DFT results

Zr2TiSiO8 (C222, No. 21) was studied in GGA-PBEsol (remark: without LO-TO splitting), where its highest optical phonon frequency at Γ equals 855 cm⁻¹.
Ti4TaAg3 (P4/mmm) was studied in r²SCAN, where its lowest zone-center optical phonon frequency (negative if imaginary) equals 50.40 cm⁻¹.
Experiment gives unstrained ZnSiO3 (C2/c) a volume of 11.05 Å³/atom (diffraction). ilmenite-type zinc metasilicate (R-3, No. 148) (-0.75% axial strain in the [1-100] direction) was studied in MS1, where its V/N equals 9.1 Å³ per atom.
Within r²SCAN, CuNb2S5O (P1, No. 1) is found to have a V/N of 21.3 Å³ per atom.
OsHBr6 (C2/m) (at 8 GPa) was studied in r²SCAN+D3(BJ), where its magnetization M equals 0.00 μB/atom.
Ba2ZnPb (Fm-3m, No. 225) was studied in PBEsol+D3(BJ) (remark: without LO-TO splitting), where its highest optical phonon frequency at Γ equals 106 cm⁻¹.
Within HSE, GaSiP (R3m, No. 160) is found to have a calculated min. direct gap of 2.088 eV.
Experiment gives InP (F-43m) a volume of 25.03 Å³/atom (diffraction). Within mBEEF, zinc-blende InP (F-43m) is found to have a V/N of 25.7 Å³ per atom.
Within GGA-PBEsol, ordered Sn0.4Ge0.6 (R-3m, No. 166) is found to have an E_form of 0.06 eV per atom.
Within HSE12, molybdenum monocarbide (Cmcm, No. 63) (pressurized to 8 GPa) is found to have a lowest zone-center optical phonon frequency (negative if imaginary) of 141.2 cm⁻¹.
ordered Mg0.4Zn0.6S0.8Te0.2 (R3m, No. 160) ((0001) plane strained biaxially by +1.5%, remaining dimensions unchanged) was studied in r²SCAN, where its lowest zone-center optical phonon frequency (negative if imaginary) equals 32.87 cm⁻¹.
Within r²SCAN, TiVSn2O8 (Immm, No. 71) is found to have a V/N of 11.1 Å³ per atom.
CaAgAsO4 (Cmcm, No. 63) was studied in HSE, where its lowest zone-center optical phonon frequency (negative if imaginary) equals 40.66 cm⁻¹.
YGa4ScN6 (P3m1) was studied in SevenNet-l3i5 (machine-learned potential), where its V/N equals 13.3 Å³ per atom.
Within r²SCAN, Bi2In2S5O (P1) (-0.75% biaxial strain in the (010) plane) is found to have a lowest zone-center optical phonon frequency (negative if imaginary) of 43.26 cm⁻¹, a direction-averaged optical dielectric constant of 8.909 and a polarization-averaged long-wavelength refractive index of 2.985.
SrTeF6 (C2/m, No. 12) was studied in HSE, where its lowest zone-center optical phonon frequency (negative if imaginary) equals 24.05 cm⁻¹.
Within HSE, α-germanium telluride (applied [0001]–[1-100] shear of +2.25%) is found to have a nearest-neighbor distance averaged over all atoms of 2.804 Å, a distance from germanium to the closest atom in its first coordination shell of 2.804 Å and a distance from germanium to the furthest atom in its first coordination sphere of 3.333 Å.
Within r²SCAN+SOC, Pb6Se3S2 (C2/m, No. 12) is found to have a V/N of 29.3 Å³ per atom.
Within HSE, Y2CoPdC (P4/mmm, No. 123) is found to have an average DOS within approximately ±0.2 eV of the Fermi level of 0.364 states/eV per atom.
Within r²SCAN, InGa4N2As3 (R3m, No. 160) is found to have a V/N of 18.9 Å³ per atom.
Within GGA-PBEsol, Y3C (R-3m, No. 166) is found to have an e-ph resistivity at 300 K (I ∥ ab) of 98.17 μΩ cm, a phonon resistivity ρ_ph parallel to c at T = 300 K of 86.80 μΩ cm, an electron-phonon coupling constant λ of 0.607 and a mean free path l_e of conduction electrons at 300 K of 2.440 nm.
Within HSE, Ga4AsBi3 (I-42m, No. 121) (using the Ga4AsSb3 cell parameters) is found to have a lowest zone-center optical phonon frequency (negative if imaginary) of 34.40 cm⁻¹.
Within GGA-PBEsol, VCo2 (Immm, No. 71) is found to have a magnetization M of 0.43 μB/atom.
Within DFT-LDA, ordered MoIn0.5Ga0.5O4 (Imm2, No. 44) (remark: doubtful: it includes the strain energy of another functional's geometry) is found to have an E_form of -2.11 eV per atom.
Within r²SCAN, AuAlSe2 (C2/c) is found to have a mean bond length at the Se site for 4-fold coordination of 2.529 Å.
Within vdW-DF-cx, SrCaNI (P-3m1) is found to have a calculated min. direct gap of 2.131 eV.
Li2HgSiTe4 (I-42m, No. 121) was studied in MN15-L (remark: doubtful), where its hole effective mass (harmonic mean over directions) equals 1.092 m₀.
Within r²SCAN+D3(BJ), W3S5Se (P3m1, No. 156) is found to have a density of 7.949 g/cc, a nearest-neighbor distance averaged over all atoms of 2.419 Å, a unit-cell edge length a of 3.190 Å, a c-axis lattice parameter of 18.75 Å and an average distance from the W site to its 6 nearest neighbors of 2.425 Å.
LuTaN2O (Pmc21) was studied in HSE, where its calculated min. direct gap equals 3.120 eV and its hole effective mass (harmonic mean over directions) equals 0.647 m₀.
magnesium selenide (P42/mnm, No. 136) ((100) in-plane biaxial strain of -0.8%) was studied in GGA-PBEsol, where its V/N equals 27.2 Å³ per atom.
As3AlN4 (R3m, No. 160) was studied in r²SCAN+D3(BJ), where its calculated min. direct gap equals 0.493 eV.
Within HSE, ordered C2Si0.5Ge2.5 (Cm, No. 8) is found to have an E_form of 0.61 eV per atom.